Computed values

According to r2SCANh, C$_2$H$_6$Cl$_5$SeTa [Cmc2$_1$, No. 36] (+1% biaxial strain in the (001) plane) has a theoretical band gap of 3.26 eV.
According to HSE06+D3(BJ), C$_8$H$_{10}$N$_2$ [P2$_1$/c, No. 14] has a theoretical band gap of 7.75 eV.
According to OFR2, Au$_2$GaSn$_2$ [Cmc2$_1$, No. 36] has a theoretical band gap of 0.00 eV.
At the hybrid DFT (HSE06) level, Ru3Ni7 [C2/m] shows a theoretical band gap of 0.00 eV.
At the PBEsol+DMFT level, Co$_3$Ir$_3$Al$_5$Ge [Cmm2, No. 35] shows a theoretical band gap of 0.00 eV.
According to hybrid DFT (HSE06), MgSnB4 [P6/mmm] has a theoretical band gap of 0.00 eV.
According to HISS, NbAg$_2$ [Immm, No. 71] (on the lattice of NbPt2) has a theoretical band gap of 0.00 eV.
According to DD-RSH-CAM, C$_5$H$_5$Cl$_3$Ti [P2$_1$/m, No. 11] (at 2 GPa) has a theoretical band gap of 5.29 eV.
According to LDA (VWN), CrRh2Pb [I4/mmm] (+2% biaxial strain in the (001) plane) has a theoretical band gap of 0.00 eV.
At the B1WC level, ZrNH [P4/nmm] shows a theoretical band gap of 0.87 eV.
According to hybrid DFT (HSE06), TlBiTe [Pnma, No. 62] has a theoretical band gap of 0.00 eV.
According to hybrid DFT (HSE06), τ-MnAl [P4/mmm, No. 123] has a theoretical band gap of 0.00 eV.
According to DFT (r2SCAN), BaAl$_2$ZrO$_6$ [P4/mmm, No. 123] (at 5 GPa) has a theoretical band gap of 2.14 eV.
According to DFT (LDA), VW3Se8 [Pmm2] (-1.5% biaxial strain in the (010) plane) has a theoretical band gap of 0.00 eV.
According to HSE06+D3(BJ), C6H12AgN2O8 [P-1] (-1.2% biaxial strain in the (001) plane) has a theoretical band gap of 0.00 eV.
At the HISS level, Ca$_2$NiAu$_3$Ga$_4$ [P$\bar{4}$m2, No. 115] (+2.4% biaxial strain in the (100) plane) shows a theoretical band gap of 0.00 eV.
As measured, Al (Fm-3m) has a band gap of 0 eV (a metal, no gap). At the hybrid DFT (HSE06) level, Al shows a theoretical band gap of 0.00 eV.
At the TASK level, Ag$_2$SiSe$_3$ [Cc, No. 9] (at 1.5 GPa) shows a theoretical band gap of 2.22 eV.
According to DFT (PBEsol), BeCd$_2$Te$_2$Se [Cm, No. 8] (on the lattice of BeZn2Te2Se) has a theoretical band gap of 0.96 eV.
According to hybrid DFT (HSE06), LuPt$_2$Al [Fm$\bar{3}$m, No. 225] has a theoretical band gap of 0.00 eV.
At the r2SCAN+SOC level, Li$_2$Al$_2$SiS$_6$ [Cc, No. 9] shows a theoretical band gap of 3.42 eV.
At the hybrid DFT (HSE06) level, Au$_4$AgSb [Cmmm, No. 65] shows a theoretical band gap of 0.00 eV.
At the DFT (r2SCAN) level, Ti$_2$Ru$_2$CoCuAl$_2$ [P$\bar{4}$m2, No. 115] (P-4m2 order with 67% unlike pairs) shows a theoretical band gap of 0.00 eV.
According to DFT (PBEsol), MoNi$_9$As$_2$ [P4/mmm, No. 123] (+3.6% biaxial strain in the (110) plane) has a theoretical band gap of 0.00 eV.
According to DFT (r2SCAN), Cu$_3$AuAg$_2$Zn$_8$ [Pm, No. 6] (at 5 GPa) has a theoretical band gap of 0.00 eV.
According to hybrid DFT (HSE06), LaNiRuSn$_2$ [P4/nmm, No. 129] has a theoretical band gap of 0.00 eV.
As measured, unstrained SnSe (orthorhombic GeS type, Pnma) has a band gap of 0.9 eV. At the r2SCAN+rVV10 level, alpha-SnSe [Pnma] (+0.75% uniaxial strain along [001]) shows a theoretical band gap of 0.88 eV.
At the MN15-L level, CIN [R3m, No. 160] shows a theoretical band gap of 4.98 eV.
At the vdW-DF-cx level, inverse spinel Mg2TiO4 [Imma] (+3% biaxial strain in the (001) plane) shows a theoretical band gap of 2.74 eV.
According to GW (G0W0@HSE06), C4H4Cl2 [P-1] (at 6 GPa) has a theoretical band gap of 4.35 eV.
According to DSH, TlVF$_8$ [Amm2, No. 38] (on the lattice of TlNbF8) has a theoretical band gap of 5.48 eV.
According to DFT (LDA), Mg$_6$CuGa [Amm2, No. 38] (+1.5% shear strain between [100] and [010]) has a theoretical band gap of 0.00 eV.